{"formula": "Sc5HfN5", "sg": "C2/m, #12", "xc": "r2SCAN", "rigidity modulus [GPa]": 146, "E [GPa]": 350}
{"formula": "CsPb2I5", "sg": "I4/mcm, #140", "xc": "r2SCAN+rVV10", "rigidity modulus [GPa]": 10, "E [GPa]": 24}
{"formula": "EuAuIn2", "sg": "Cmcm, #63", "xc": "r2SCAN", "rigidity modulus [GPa]": 31, "E [GPa]": 80}
{"formula": "GdCoGe2", "sg": "Cmcm, #63", "xc": "r2SCAN", "rigidity modulus [GPa]": 49, "E [GPa]": 128}
{"formula": "Zr5TiN6", "sg": "P63/mcm, #193", "xc": "r2SCAN", "rigidity modulus [GPa]": 174, "E [GPa]": 428}
{"formula": "Mg2Cu3Zn", "sg": "P63/mmc, #194", "xc": "r2SCAN+rVV10", "rigidity modulus [GPa]": 47, "E [GPa]": 123}
{"formula": "SmHf2N3", "sg": "I4/mmm, #139", "xc": "r2SCAN", "rigidity modulus [GPa]": 157, "E [GPa]": 384}
{"formula": "BiScSe3", "sg": "Pnma, #62", "xc": "r2SCAN+rVV10", "rigidity modulus [GPa]": 20, "E [GPa]": 51}
{"formula": "Ru63Cu", "sg": "Fmm2", "xc": "PBEsol", "rigidity modulus [GPa]": 209, "E [GPa]": 522}
{"formula": "Fe5Pt3", "sg": "Cmmm, #65", "xc": "PBEsol", "rigidity modulus [GPa]": 80, "E [GPa]": 212}
{"formula": "Zr6Sb2N", "sg": "C2/m", "xc": "PBEsol", "rigidity modulus [GPa]": 60, "E [GPa]": 157}
{"formula": "Y3Tl", "sg": "Pm-3m, #221", "xc": "r2SCAN", "rigidity modulus [GPa]": 29, "E [GPa]": 72}
{"formula": "LaCr2B6", "sg": "Immm, #71", "xc": "r2SCAN", "rigidity modulus [GPa]": 188, "E [GPa]": 427}
{"formula": "La4Ir6O19", "sg": "I23, #197", "xc": "r2SCAN", "rigidity modulus [GPa]": 63, "E [GPa]": 164}
{"formula": "Hf6C5N", "sg": "C2/m, #12", "xc": "PBEsol", "rigidity modulus [GPa]": 202, "E [GPa]": 480}
{"formula": "LaY7Pd40Sn8", "sg": "I4/mmm, #139", "xc": "r2SCAN", "rigidity modulus [GPa]": 47, "E [GPa]": 126}
{"formula": "Mg3Rh4Sn", "sg": "Im-3m, #229", "xc": "r2SCAN", "rigidity modulus [GPa]": 82, "E [GPa]": 208}
{"formula": "LiNiSbO4", "sg": "Imma, #74", "xc": "r2SCAN+U", "rigidity modulus [GPa]": 64, "E [GPa]": 161}
{"formula": "wurtzite-derived zinc titanium nitride", "xc": "r2SCAN+rVV10", "rigidity modulus [GPa]": 60, "E [GPa]": 161}
{"formula": "zirconium(IV) nitride", "sg": "Pnma, #62", "xc": "r2SCAN+rVV10", "rigidity modulus [GPa]": 100, "E [GPa]": 258, "measured": "Zr3N4 (Pnma): Young's modulus 171.5 GPa (film, mean of five paired hardness and modulus readings)"}
{"formula": "Li2MnW2O8", "sg": "P-1, #2", "xc": "r2SCAN+U", "rigidity modulus [GPa]": 57, "E [GPa]": 145}
{"formula": "rutile TiO2", "sg": "P42/mnm", "xc": "r2SCAN+U", "rigidity modulus [GPa]": 121, "E [GPa]": 310, "measured": "shear modulus 112.4 GPa (rutile, ultrasonic), Young's modulus 283 GPa (rutile, ceramic)"}
{"formula": "MgHgTe2", "sg": "R3m, #160", "xc": "r2SCAN+rVV10", "rigidity modulus [GPa]": 13, "E [GPa]": 35}
{"formula": "LiY4Zn3", "sg": "I4/mmm, #139", "xc": "r2SCAN", "rigidity modulus [GPa]": 29, "E [GPa]": 75}
{"formula": "Mg3NiO4", "sg": "Pm-3m, #221", "xc": "r2SCAN+U", "rigidity modulus [GPa]": 129, "E [GPa]": 310}
{"formula": "NdTh2N3", "sg": "Fddd, #70", "xc": "r2SCAN", "rigidity modulus [GPa]": 92, "E [GPa]": 234}
{"formula": "Hf3Fe8Al", "sg": "R3m, #160", "xc": "r2SCAN", "rigidity modulus [GPa]": 88, "E [GPa]": 222}
{"formula": "Zr4CuO2", "sg": "Cmcm, #63", "xc": "PBEsol", "rigidity modulus [GPa]": 80, "E [GPa]": 208}
{"formula": "Sr3Ga2N4", "sg": "Pnna, #52", "xc": "r2SCAN", "rigidity modulus [GPa]": 44, "E [GPa]": 114}
{"formula": "ScHf3Zr2", "sg": "P-62m", "xc": "r2SCAN", "rigidity modulus [GPa]": 55, "E [GPa]": 139}
{"formula": "Sr7Pb3N2", "sg": "Cmmm, #65", "xc": "r2SCAN", "rigidity modulus [GPa]": 30, "E [GPa]": 71}
{"formula": "SrZnSnSe4", "sg": "Ama2, #40", "xc": "r2SCAN+rVV10", "rigidity modulus [GPa]": 20, "E [GPa]": 50}